DFT results

Within GFN1-xTB (tight binding), cubic Si7C in P-43m, cubic is found to have a mean atomic volume of 18.9 Å^3/atom.
Within MACE-MPA-0 (machine-learned potential), alpha-HAlO2 is found to have a formation enthalpy of -2.46 eV per atom. When it is measured, the formation enthalpy is -2.59 eV/atom (evaluated fit to measured solubilities and phase equilibria).
Within DFT-PBE, monoclinic Al3P2As in Cm, monoclinic (remark: doubtful: it includes the strain energy of another functional's geometry) is found to have a total-energy difference E − E(ordered Imm2) of 2.088 meV atom⁻¹.
hexagonal Mo4CP2 in P-62m, hexagonal was studied in BLYP (remark: doubtful: it includes the strain energy of another functional's geometry), where its formation enthalpy equals -0.25 eV per atom.
Within DFT-PBEsol, hexagonal InSn in P6_3/mmc, hexagonal ((11-20) biaxial strain, ε = -1%) (remark: without LO-TO splitting) is found to have a highest optical phonon frequency at Γ of 129 cm^-1.
Within TPSS, orthorhombic ordered GaP0.25As0.75 in Pmm2, orthorhombic (remark: doubtful: it includes the strain energy of another functional's geometry) is found to have a formation enthalpy of -0.35 eV per atom.
L12 Ni3Ge was studied in DFT-PBEsol, where its lattice parameter a equals 3.528 Å, its calculated density equals 9.402 g/cm³ and its nearest-neighbor distance averaged over all atoms equals 2.495 Å. When it is measured, a = 3.57 Å (ordered Cu3Au type).
CdZn4S5 in R3m was studied in DFT-PBEsol, where its formation enthalpy equals -0.76 eV per atom.
trigonal K2PtC2 in P-3m1, trigonal (shear strain of +1.8% between the [11-20] and [1-100] directions) was studied in HSE06@PBE, where its computed bandgap equals 1.65 eV.
rhombohedral TaWC2 in R-3m, rhombohedral (+3.6% [0001] uniaxial strain) was studied in DFT-PBE, where its average strain perpendicular to the loading direction equals -1.028 %.
orthorhombic Co2Pt3PdNi2 in Pmm2, orthorhombic (-3% equibiaxial strain in (100), other strain components zero) was studied in DFT-PBE, where its average DOS within approximately ±0.2 eV of the Fermi level equals 1.349 states/eV per atom, its spin polarisation near the Fermi level equals -62.89 %, its largest local spin magnetic moment μ_spin equals 1.872 Bohr magnetons, its strain-induced change in total energy equals 37.92 meV atom⁻¹ and its average of the two in-plane principal stresses (tension taken as positive) equals -16.29 GPa.
Cd3Zn3S5Se in P3m1 (+3% uniaxial strain along [11-20]) was studied in PET-OMat-S (machine-learned potential), where its mean atomic volume equals 23.9 Å^3/atom.
Within SevenNet-l3i5 (machine-learned potential), monoclinic W3MoIr2Cu2 in Pm, monoclinic ((010) biaxial strain, ε = +1.5%) is found to have a strain-induced change in total energy of 8.221 meV atom⁻¹ and an average of the two in-plane principal stresses (tension taken as positive) of 5.734 GPa.
orthorhombic FeCoPdNi in Pmmm, orthorhombic ((100) biaxial strain, ε = -1.5%) was studied in DFT-PBEsol, where its distance from Ni to its farthest first-shell neighbor equals 2.567 Å and its out-of-plane strain normal to (100) equals 1.788 %.
orthorhombic SrPbTi2O6 in Pmm2, orthorhombic ((010) biaxial strain, ε = -0.75%) was studied in DFT-PBE (remark: doubtful), where its harmonic mean of the directional hole effective masses equals 0.884 mₑ.
hexagonal B2NP in P-6m2, hexagonal was studied in vdW-DF, where its lowest optical phonon frequency at Γ (imaginary shown as negative) equals -254.4 cm^-1.